Simulation summary

tetragonal hafnium silicate (HfSiO4) (space group #109)
functional: PBE
theoretical bandgap: 3.37 eV
experiment: HfSiO4 (amorphous): band gap 6.0 eV

tetragonal cadmium zinc sulfide (CdZnS2) (space group #122)
functional: LDA
theoretical bandgap: 1.38 eV

orthorhombic tridymite (SiO2) (space group C2221), +0.75% biaxial strain in the (001) plane
functional: HSE06@PBE
theoretical bandgap: 7.39 eV
experiment: unstrained SiO2 (phase not stated): band gap 9.0 eV (300 K)

MgCNi3 (space group Pm-3m)
functional: r2SCAN
theoretical bandgap: 0.00 eV
experiment: band gap 0 eV (a metal, no gap)

trigonal gallium aluminum nitride (Ga3AlN4) (space group #156), uniaxial ε_[0001] = +2%, ε⊥ = 0
functional: HSE06@PBE
theoretical bandgap: 3.15 eV
experiment: Ga3AlN4 (alloy, P63mc): band gap 3.95 eV (film, 106 nm, 300 K, spectroscopic ellipsometry)

tetragonal hafnium niobium tin oxide (HfNb2SnO8) (space group #115)
functional: PBE
theoretical bandgap: 0.00 eV

InGaPAs (space group Pmm2), -0.5% biaxial strain in the (100) plane
functional: PBE
theoretical bandgap: 0.16 eV

monoclinic Sc3CoBC3 (space group #8), +1.5% axial strain in the [100] direction
functional: PBEsol
theoretical bandgap: 0.00 eV

tetragonal Ga4SbAs2P (space group #111)
functional: revPBE
remark: doubtful: so small a gap may close between the k-points
theoretical bandgap: 0.06 eV

K2AgSbF6 (space group Fm-3m)
functional: HSE06@PBE
theoretical bandgap: 3.34 eV

MoSTe (space group R3m), +2% uniaxial strain along [1-100]
functional: optB86b-vdW
theoretical bandgap: 0.42 eV

In3Ga5Te3Se5 (space group P3m1), +1.6% biaxial strain in the (11-20) plane
functional: WC
theoretical bandgap: 0.00 eV

matlockite (PbFCl) (space group P4/nmm)
functional: GW (G0W0 from PBE)
theoretical bandgap: 5.23 eV
experiment: band gap 5.2 eV (single crystal, reflection spectroscopy)

trigonal yttrium lutetium oxide (YLuO3) (space group #156), +0.8% axial strain in the [0001] direction
functional: GW (G0W0 from PBE)
remark: doubtful: the result may have an error that comes from the set-up or the analysis
theoretical bandgap: 4.42 eV

orthorhombic Mo2S3Te (space group #44), +1.5% biaxial strain parallel to (010)
functional: PBE+D3(BJ)
theoretical bandgap: 0.32 eV

orthorhombic indium monosulfide, starting from the P21/c structure
functional: HSE06@PBE
theoretical bandgap: 1.51 eV
experiment: band gap 2.11 eV (orthorhombic, single crystal, 10 K, optical absorption)